Computed values

PET-MAD-S 1.6 (machine-learned potential) gives WVC2 (Pmm2, No. 25) a modulus of rigidity (Hill average) of 228.6 GPa, a Young's modulus (Voigt–Reuss–Hill average) of 536.8 GPa, a Poisson's ratio (Voigt–Reuss–Hill average) of 0.174, a polycrystalline P-wave velocity of 7.290 km/s, a transverse sound velocity vt of the polycrystalline aggregate of 4.580 km/s and a θD from the mean sound velocity of 700.1 K.
MACE-MPA-0 (machine-learned potential) predicts that GdLaO2Te (P3m1, No. 156) has a modulus of rigidity (Hill average) of 42.54 GPa, a Young's modulus (Voigt–Reuss–Hill average) of 109.7 GPa, a single-crystal elastic constant C11 of 130.6 GPa, a single-crystal elastic constant C12 of 60.20 GPa, a single-crystal elastic constant C13 of 61.34 GPa and a single-crystal elastic constant C33 of 155.0 GPa.
DFT-PBEsol gives ZnHg2MgSe4 (Pmm2, No. 25) a modulus of rigidity (Hill average) of 16.63 GPa, a Young's modulus (Voigt–Reuss–Hill average) of 45.20 GPa, a Poisson's ratio (Voigt–Reuss–Hill average) of 0.359, a polycrystalline P-wave velocity of 3.458 km/s, a transverse sound velocity vt of the polycrystalline aggregate of 1.624 km/s and a θD from the mean sound velocity of 182.4 K.
DFT-PBEsol gives niobium phosphide (NbP) (I41md, No. 109) a modulus of rigidity (Hill average) of 115.4 GPa, a Young's modulus (Voigt–Reuss–Hill average) of 291.0 GPa, a single-crystal elastic constant C11 of 347.7 GPa, a single-crystal elastic constant C12 of 166.9 GPa, a single-crystal elastic constant C13 of 134.2 GPa and a single-crystal elastic constant C33 of 279.6 GPa. Measurements on NbP (I41md) find a C11 of 350 GPa (tetragonal non-centrosymmetric, single crystal, 77 K, ultrasound pulse-echo) and a C33 of 270 GPa (tetragonal non-centrosymmetric, single crystal, 77 K, ultrasound pulse-echo).